With LDA, we obtain for BaSrZr₂O₆ (Amm2) (-1.5% biaxial strain parallel to (001), zero out-of-plane strain) (remark: doubtful) an energy difference ΔE with respect to the unstrained lattice of 8.637 meV/atom.

With HSE06@PBE, we obtain for vacancy-ordered double perovskite Rb2SnBr6 (Fm-3m) a calculated E_gap of 2.31 eV.

With GFN1-xTB (tight binding), we obtain for Ga₂Al₃P₃As₂ (R3m) (uniaxial [0001] strain of +1.5%) an average volume per atom of 22.3 Å³/atom.

Calculations on GeSb₂Se₂Te₂ (Imm2) with PET-OMAD-S (machine-learned potential) yield an average volume per atom of 28.5 Å³/atom.

With r2SCAN+D3(BJ), we obtain for cubic Sr₂Si (Fm3̄m) a Voigt-Reuss-Hill Poisson ratio ν_VRH of 0.244, an isotropic aggregate V_P of 4.388 km s⁻¹, a polycrystalline transverse sound velocity of 2.551 km s⁻¹ and a Debye temperature from elastic constants of 254.3 K.

Calculations on calcite-type GaBO₃ (R3̄c) (+2.4% biaxial strain parallel to (0001), zero out-of-plane strain) with GGA-PBEsol yield a calculated E_gap of 3.52 eV.

Calculations on TaMoSn₂S₈ (Pmm2) (biaxially strained by +0.5% in the (010) plane) with rev-vdW-DF2 (remark: doubtful: it relaxed to a cell whose proportions differ from the given one's by over 8%) yield a calculated E_gap of 0.00 eV.

Calculations on WMoO5 (Amm2) with PET-OMat-S (machine-learned potential) yield a bulk modulus of 176 GPa.

Calculations on CsNiVF₆ (Imma) with PBE+U yield an average volume per atom of 16.3 Å³/atom.

Calculations on W₂Mo₂GeSi₇ (P4mm) (biaxially strained by +2.4% in the (001) plane) with revTPSS yield a calculated E_gap of 0.00 eV.

With TASK, we obtain for GeSnSSe (R3m) a calculated E_gap of 0.25 eV.

Calculations on LiAs (P6₃/mmc) with GGA-PBEsol yield an average volume per atom of 16.1 Å³/atom. Measurements on LiAs (P21/c) find a volume of 18.01 Å³/atom (diffraction).

With PET-MAD-S 1.6 (machine-learned potential), we obtain for Ga4AlAs4Sb (Imm2) (-3.6% uniaxial strain along [001]) an energy difference ΔE with respect to the unstrained lattice of 6.727 meV/atom and a uniaxial stress (tension positive) of -2.412 GPa.

With r²SCAN, we obtain for CoPtNi₂Si₄ (Pm) (biaxially strained by +1% in the (001) plane) a longest center-to-vertex distance in the Si coordination polyhedron of 2.629 Å and a strain perpendicular to the (001) plane of -0.894 %.

With SevenNet-l3i5 (machine-learned potential), we obtain for HfCo₆Ge₆ (P6/mmm) an average volume per atom of 13.2 Å³/atom.

Calculations on Co₃Ag (P6̄m2) (at the lattice parameters of Co₃Pd) with GGA-PBEsol yield an electronic density of states near the Fermi level (within about 0.2 eV) of 0.920 states/eV per atom, an average Fermi velocity of 2.951 10⁵ m/s, a spin polarization near the Fermi level of -63.05 % and a maximum atom-resolved spin moment of 1.639 μ_B.

Calculations on Sr₂PbRuO₆ (I4/m) with GGA-PBE yield a formation energy per atom of -1.76 eV/atom.

With PET-MAD-S 1.6 (machine-learned potential), we obtain for tetragonal rutile SnO₂ (biaxially strained by +1.5% in the (001) plane) an average volume per atom of 12.3 Å³/atom. Experimentally, unstrained SnO2 (P42/mnm) has a volume of 11.97 Å³/atom (diffraction).

With optB88-vdW, we obtain for ZnAl₂HfO₆ (P3̄m1) an orientationally averaged effective hole mass (harmonic average) of 1.760 m_e.

With PET-OMat-S (machine-learned potential), we obtain for HfZrN₂ (C2/m) an average volume per atom of 11.9 Å³/atom.

With GGA-PBE, we obtain for TiMo (Pm3̄m) a bulk modulus of 173 GPa.

Calculations on Pb₃F₅I (Cmc2₁) (P = 1.5 GPa) with HSE yield a calculated minimum direct band gap of 4.646 eV.

Calculations on fluorite-type PtGa2 (Fm-3m) with LDA yield an electronic density of states near the Fermi level (within about 0.2 eV) of 0.376 states/eV per atom and an average Fermi velocity of 10.67 10⁵ m/s.

Calculations on InBN₂ (P3m1) with optB88-vdW yield a softest optical mode frequency at q = 0 (negative if unstable) of 119.9 cm^-1.